First-principles data

Formula  Symmetry  Case  Method  Remark  Result  measured
Ti₃TaTl₂C₂  P3m1, #156  external pressure of 1.5 GPa  MACE-MPA-0 (machine-learned potential)  -  volume 15.6 Å³/atom  -
GeS₃  P2₁/m, #11  -  DFT (LDA)  doubtful: it includes the strain energy of another functional's geometry  formation energy -0.21 eV/atom  -
D019 WCo3  P63/mmc  +2.4% biaxial strain in the (0001) plane, other dimensions held  HSEsol  -  magnetic moment 0.63 μB/atom  -
Ge₅SSe₃Te  I4mm, #107  -  hybrid DFT (HSE06)  -  calculated smallest direct gap 0.693 eV  -
Ti3NbRu2  P4/mmm  -  DFT (r2SCAN)  -  calculated band gap 0.00 eV  -
yttrium bismuthide  Pm3̄m, #221  lattice parameters set to ScBi values  SCAN  -  density of states within about 0.2 eV of the Fermi level 0.996 states/eV per atom  -
BaBi2  P21/m  -  r2SCAN+SOC  -  volume 38.5 Å³/atom  -
HfZr₂O  C2, #5  external pressure of 6 GPa  DFT-PBEsol  -  volume 16.5 Å³/atom  -
RuCo₃NiAg₃  P1, #1  P1 configuration, 43% heteroatomic pairs  DFT (r2SCAN)  doubtful: it relaxed to a cell whose proportions differ from the given one's by over 8%  density of states within about 0.4 eV of the Fermi level 0.754 states/eV per atom; spin polarisation near the Fermi level -56.05 %; largest spin moment on one atom 2.074 μB; energy relative to the P1 order with 40% unlike pairs -3.350 meV/atom  -
Ca₂MgAu₄Ga₃  P4̄m2, #115  -  PET-OMat-S (machine-learned potential)  -  formation energy -0.60 eV/atom  -
Cr₃B₄  Immm, #71  -  DFT (r2SCAN)  -  density of states within about 0.2 eV of the Fermi level 0.602 states/eV per atom  -
niobium disulfide  P6₃/mmc, #194  lattice parameters set to NbSe₂ values  r2SCAN+D3(BJ)  -  calculated band gap 0.00 eV  unstrained NbS2 (2H, P63/mmc): band gap = 0 eV (a metal, no gap)
UIr₃B₂  P6/mmm, #191  -  DFT (r2SCAN)  doubtful; without LO-TO splitting  highest zone-center phonon 624 cm-1  -
Sc6Bi2SbTe3  C2/m  -3% biaxial strain in the (001) plane  r2SCAN+SOC  -  density of states within about 0.4 eV of the Fermi level 0.541 states/eV per atom; energy relative to the unstrained cell 14.80 meV/atom; mean in-plane stress, positive in tension -3.073 GPa  -
PbCd₄Se₅  R3m, #160  -  TPSS  -  calculated smallest direct gap 1.086 eV  -
HfTiZr₂Pt₂Si₆  Cm, #8  -  DFT-PBEsol  -  mean distance from the Pt site to its 10 nearest neighbours 2.807 Å  -
Mg₂HfZrN₄  P2/m, #10  -  HISS+SOC  -  bulk modulus 205 GPa  -
Ni3GeTe4  I-42m  -  PET-OMat-S (machine-learned potential)  -  shear modulus (Hill average) 10.25 GPa; Young's modulus (Hill average) 29.13 GPa; elastic constant C11 68.93 GPa; elastic constant C12 56.93 GPa; elastic constant C13 56.75 GPa; elastic constant C33 70.82 GPa  -
NaYSSe  R3m, #160  shear strain of +4.5% between the [0001] and [11̄00] directions  HSE06+BSE  -  binding energy of the lowest direct exciton 0.534 eV; energy of the lowest bright exciton 3.218 eV; onset of strong absorption (10 per μm) 3.094 eV; reflectance at 589 nm 20.37 %; refractive index at 589 nm 2.645  -
Mg3BN3  P4/mmm  -0.75% biaxial strain in the (100) plane  DFT (r2SCAN)  -  volume 10.5 Å³/atom  unstrained Mg3BN3 (P63/mmc): volume = 12.46 Å³/atom (diffraction)
Sc₂YAlN₄  Cmm2, #35  -  hybrid DFT (HSE06)  -  energy relative to the P4mm order -31.72 meV/atom  -
CsLaPbF₆  P321, #150  P3 configuration, 40% heteroatomic pairs  PET-MAD-S 1.6 (machine-learned potential)  -  shear modulus (Hill average) 22.71 GPa; Young's modulus (Hill average) 59.15 GPa; highest zone-centre vibration of the computed cell 412.6 cm⁻¹; energy relative to the P3 order with 60% unlike pairs 5.624 meV/atom; Poisson's ratio (Hill average) 0.302; longitudinal speed of sound in a polycrystal 3.561 km/s  -
Cs₂PtTe₂  Immm, #71  -  DD-r2SCANH  -  calculated band gap 1.98 eV  -
SrCoPdO₆  P3̄1m, #162  +1% uniaxial strain parallel to [0001]  PET-OMat-S (machine-learned potential)  -  volume 13.5 Å³/atom  -